Calculated properties

Co3PtAl4 (R3) by PBEsol+SOC -> density of states within about 0.4 eV of the Fermi energy 0.807 states/eV per atom, maximum spin magnetic moment on a single atom 0.295 μB, max. abs. orbital moment on a single atom 0.014 μB
PdSe2 (Pa-3) by PBEsol -> bulk modulus K 98 GPa
MnCo4Fe (P3m1) by AM05 (remark: doubtful) -> density of states within about 0.2 eV of the Fermi energy 1.316 states/eV per atom, spin polarization near the Fermi level -33.22 %, maximum spin magnetic moment on a single atom 2.453 μB
IrRuMoMg (F-43m) by LDA -> frequency of the lowest Γ-point optical mode (negative values denote imaginary frequencies) 138.1 cm^-1
zinc-blende AlAs (F-43m) by DSH -> theoretical E_gap 2.3 eV; vs experiment: band gap 2.13 eV (zincblende, 300 K, indirect)
2H-WSe2, shear strain of +3.6% between the [11-20] and [0001] directions by HSE12 -> theoretical E_gap 1.7 eV; vs experiment: unstrained WSe2 (2H, P63/mmc): band gap 1.3 eV (time-resolved ARPES)
Ir2YB2C (I4/mmm) by HSE12 -> theoretical E_gap 0.0 eV
Ag3Pt (Pm-3m) by PET-OMAD-S (machine-learned potential) -> atomic volume 16 Å^3/atom
NiRhSc2 (P4/mmm) by RPA@r2SCAN -> formation energy from the elements -0.7 eV per atom
CaGe2Br6 (R-3m) by rVV10 -> bulk modulus K 20 GPa
Zn4MgS3Te2 (R3m) by MACE-MPA-0 (machine-learned potential) -> formation energy from the elements -0.7 eV per atom
Hg5Zn2S7 (I-4m2) by r2SCAN -> atomic volume 24 Å^3/atom